hexagonal PuAl3 (space group P63/mmc)
functional: DFT (r2SCAN)
site magnetic moment (max.): 4.94 μB
Js: 0.00 T
magnitude of the spin polarization at the Fermi level: 0.00 %
E(lowest non-FM order) − E(FM): -149 meV per magnetic atom

monoclinic Ge2AsTe6 (space group No. 15)
functional: r2SCAN+rVV10
computed band gap: 0.00 eV

hexagonal Zr6CoGa2 (space group No. 189), (10-10) slab
functional: DFT (r2SCAN)
WF: 3.74 eV

Pr2MgSb4 (space group P-4m2)
functional: r2SCAN+rVV10
theoretical density: 6.32 g cm⁻³
formation energy ΔEcp relative to the most competing phases: 23 meV/atom
DOS at EF: 0.25 per eV per atom

MgAl2S4 (space group R-3m)
functional: DFT (r2SCAN)
volume per atom: 21.1 Å³/atom
measured: MgAl2S4 (Pnma): volume = 19.10 Å³/atom (diffraction)

triclinic Ag16In8B8OS31 (space group No. 1), (11-1) slab
functional: DFT (r2SCAN)
surface energy γ: 0.35 J/m^2

orthorhombic NbS5 (space group No. 63)
functional: r2SCAN+rVV10
volume per atom: 21.1 Å³/atom

BaTa4O6 (space group P4/mmm)
functional: DFT (r2SCAN)
E_form: -2.67 eV/atom

orthorhombic NbIrSi (space group No. 62), (111) slab
functional: DFT (r2SCAN)
WF: 4.48 eV

tetragonal V3Si (space group No. 86), nonmagnetic calculation
functional: DFT (r2SCAN)
volume per atom: 13.3 Å³/atom
measured: V3Si (Pm-3n): volume = 13.03 Å³/atom (diffraction)

trigonal Pb2GeTeSe2 (space group No. 156), (10-12) slab
functional: r2SCAN+rVV10
surface energy γ: 0.35 J/m^2

cubic HfTi3CN3 (space group No. 221)
functional: DFT (r2SCAN)
net magnetic moment μ: 0.00 μ_B/atom

rhombohedral CaGeSe2 (space group No. 166)
functional: r2SCAN+rVV10
theoretical density: 4.64 g cm⁻³
formation energy ΔEcp relative to the most competing phases: 110 meV/atom
cohesive energy: 4.10 eV/atom

orthorhombic Nb15MoB16 (space group No. 35), (241) slab
functional: DFT (r2SCAN)
surface energy γ: 3.10 J/m^2

triclinic Cu16GaAl15Se24S8 (space group No. 1)
functional: B3LYP
volume per atom: 22.0 Å³/atom

Sr4Cu2O7 (space group P21/c), (10-3) surface
functional: DFT (r2SCAN)
surface energy γ: 0.97 J/m^2

tetragonal Ag2MgSiSe4 (space group No. 121)
functional: hybrid DFT (HSE06)
E_form: -0.63 eV/atom

Mg5CdS6 (space group P31m)
functional: DFT (r2SCAN)
rigidity modulus: 20 GPa
elastic modulus (E): 55 GPa

ScAl3N4 (space group Amm2)
functional: r2SCAN+rVV10
E_form: -1.61 eV/atom

rhombohedral K2Sn2O3 (space group R-3m), (0001) surface
functional: r2SCAN+rVV10
E_vac − E_VBM: 2.90 eV

tetragonal Ni24Ge8N (space group No. 123), nonmagnetic calculation
functional: DFT (r2SCAN)
theoretical density: 9.18 g cm⁻³
cohesive energy: 4.62 eV/atom
DOS at EF: 0.46 per eV per atom

tetragonal Ho2Ge2O7
functional: DFT (r2SCAN)
remark: 4f moments left out
net magnetic moment μ: 0.00 μ_B/atom

trigonal Ge2Te3 (space group No. 147)
functional: DFT (r2SCAN)
net magnetic moment μ: 0.00 μ_B/atom

cubic CdSc2O4 (space group No. 227)
functional: r2SCAN+rVV10
E_form: -3.16 eV/atom